Computed values

PET-MAD-S 1.6+D3(BJ) (machine-learned potential) predicts that K2AgAlCl6 in Fm-3m (+1.6% biaxial strain in the (001) plane) has an elastic strain energy of 2.445 meV atom⁻¹ and an average in-plane normal stress (+ tensile, − compressive) of 0.938 GPa.
rev-vdW-DF2 predicts that monoclinic YGa3Al2N6 in Cm has an electron effective mass m* of 0.21 mₑ.
r2SCAN meta-GGA predicts that B2 CsBr has a volume per atom of 40.5 Å³ per atom.
DFT (PBE) predicts that rhombohedral Li4Au2GePb in R3m has a DOS within ~0.2 eV of EF of 0.257 states/eV per atom.
r2SCAN meta-GGA predicts that a sheet of TaSnSe2S2 (remark: doubtful) has a workfunction of 5.26 eV.
r2SCAN meta-GGA predicts that spinel CoRh2O4 (-2% (001) biaxial strain) has a magnetic moment of 0.00 μB per atom.
PET-OMat-S (machine-learned potential) predicts that orthorhombic W2Co in Fmmm has an E_form of 0.09 eV atom⁻¹.
r2SCAN meta-GGA predicts that In4GaB3N8 in P3m1 has a computed Eg (direct) of 0.398 eV.
DFT (PBE) gives Mg2SnSiO6 in R3 an E_form of -2.34 eV atom⁻¹.
PET-OMat-S (machine-learned potential) predicts that trigonal PbZnSSe in P3m1 has an E_form of -0.52 eV atom⁻¹.
rSCAN gives Ta2WMo2 in Fmmm (-1.5% biaxial strain in the (001) plane) a volume per atom of 16.3 Å³ per atom.
DFT (PBE) gives Ca2SbPSe6 in Fm-3m a computed band-gap energy of 0.00 eV.
DFT (PBEsol) gives orthorhombic Al3PAs2 in Imm2 a volume per atom of 22.1 Å³ per atom.
r2SCAN meta-GGA gives rhombohedral ZrSi5C4Ge2 in R3 a volumetric mass density of 4.188 g/cm³, a mean nearest-neighbour (NN) spacing of 2.004 Å, a unit cell dimension a of 5.928 Å, a c lattice constant of 16.61 Å and an average of the 4 shortest interatomic distances from the Zr site of 2.420 Å.
DFT (PBE) predicts that rhombohedral ZnIn2SiO6 in R-3 (+3% (0001) biaxial strain) has a computed Eg (direct) of 1.266 eV.
PBE+U predicts that rhombohedral PbNi2V2O8 in R-3 has a magnetic moment of 0.00 μB per atom.
MACE-MPA-0 (machine-learned potential) predicts that tetragonal LiBi in P4/mmm (+2.4% strain along [100], no Poisson relaxation) (remark: without LO-TO splitting) has a highest-frequency Γ mode without LO–TO splitting of 228 1/cm.
DFT (PBE) gives cubic LiPb2ReO6 in Fm-3m (remark: without LO-TO splitting) a highest-frequency Γ mode without LO–TO splitting of 794 1/cm.
MACE-MPA-0 (machine-learned potential) predicts that Sc4C2Ge in R3m (remark: doubtful: it includes the strain energy of another functional's geometry) has an E_form of -0.28 eV atom⁻¹.
DFT (PBE) gives PbHfO3 in I4/m a harmonic average of the effective mass of holes over crystal directions of 1.240 mₑ.
PBE0 predicts that Rb2MnF6 in Fm-3m has a computed band-gap energy of 6.42 eV.
PBE+D3(BJ) predicts that monoclinic NbWS4 in Cm (-1.2% (100) biaxial strain) has a unit cell dimension a of 11.95 Å, a b lattice parameter of 3.191 Å, a c lattice constant of 5.544 Å, a volumetric mass density of 6.441 g/cm³, a mean nearest-neighbour (NN) spacing of 2.411 Å and a shortest center-to-vertex distance in the S coordination polyhedron of 2.401 Å.
revPBE+D3(BJ) gives tetragonal MgGeO3 in P4mm (at p = 1 GPa) a computed Eg (direct) of 2.675 eV. In experiments on MgGeO3 (Pbca) at ambient pressure, the optical gap is 5.68 eV (polycrystal, 295 K, diffuse reflectance).
r2SCAN meta-GGA predicts that ZnCdW2O8 in P2 (-0.8% uniaxial strain along [100]) (remark: doubtful) has a harmonic average of the effective mass of holes over crystal directions of 1.115 mₑ.